DFT results

crystal & symmetry & system & method & remark & cell volume per atom [Å^3/atom] & measured \\
\hline
TaNiAl & #74 & - & r2SCAN & - & 13.8 & - \\
LaLuSe$_{3}$ & #62 & - & PBEsol & - & 26.4 & - \\
scheelite lanthanum niobate & - & - & SevenNet-l3i5+D3(BJ) (machine-learned potential) & - & 14.2 & LaNbO4 (C2/c): volume = 13.95 Å³/atom (diffraction) \\
NbTaV & Imma & - & r2SCAN & - & 17.0 & - \\
BeZnSe$_{2}$ & #115 & - & PBEsol & - & 19.6 & - \\
ZrTi$_{2}$Ag & #123 & - & EAM (force field) & - & 19.2 & - \\
molybdenum diphosphide (MoP$_{2}$) & #36 & (100)-plane biaxial strain: +2% & PBEsol & - & 14.8 & - \\
Ti$_{2}$ZrSnS$_{8}$ & #8 & - & LDA & - & 19.7 & - \\
Hf$_{2}$GaC & #160 & - & PBEsol & - & 15.9 & - \\
MgAl$_{8}$ & #139 & - & N12 & - & 16.5 & - \\
Si$_{3}$C & #156 & P = 12 GPa & PBEsol & - & 12.4 & - \\
In$_{3}$GaSe$_{2}$S$_{2}$ & #8 & P = 3 GPa & rVV10 & - & 23.3 & - \\
AgZr$_{6}$Sn & #187 & - & PET-OMAD-S (machine-learned potential) & - & 21.1 & - \\
L12 TiRh$_{3}$ & - & +3% axial strain in the [111] direction & HSE03 & - & 14.0 & unstrained TiRh3 (Pm-3m): volume = 13.96 Å³/atom (diffraction) \\
Sc$_{2}$SnSb & #166 & - & HSE06 & - & 25.3 & - \\
Ag$_{2}$CdGeSe$_{3}$Te & #8 & (010)-plane biaxial strain: +0.8% & r2SCAN & - & 28.0 & - \\
Sc3C2 & P-3m1 & - & PBEsol & - & 16.1 & - \\
Cu$_{2}$Au$_{2}$Ag & #15 & (001)-plane biaxial strain: +0.75% & HSE06 & - & 15.6 & - \\
cadmium metaborate (CdB$_{2}$O$_{4}$) & #66 & +0.8% axial strain in the [100] direction & PET-OMat-S (machine-learned potential) & - & 9.9 & - \\
HfTi$_{3}$Rh$_{4}$As$_{4}$ & #215 & - & PET-OMAD-S (machine-learned potential) & - & 16.9 & - \\
Mn$_{3}$Ni & #221 & - & PBEsol & doubtful & 10.3 & - \\
trirutile MgBi$_{2}$O$_{6}$ & - & (001)-plane biaxial strain: -0.5% & PBEsol & - & 12.7 & - \\
ordered Ge$_{0.3}$Si$_{0.7}$ & #119 & - & r2SCAN & - & 20.9 & - \\
Bi$_{2}$OS$_{2}$ & #72 & - & LDA & - & 21.0 & - \\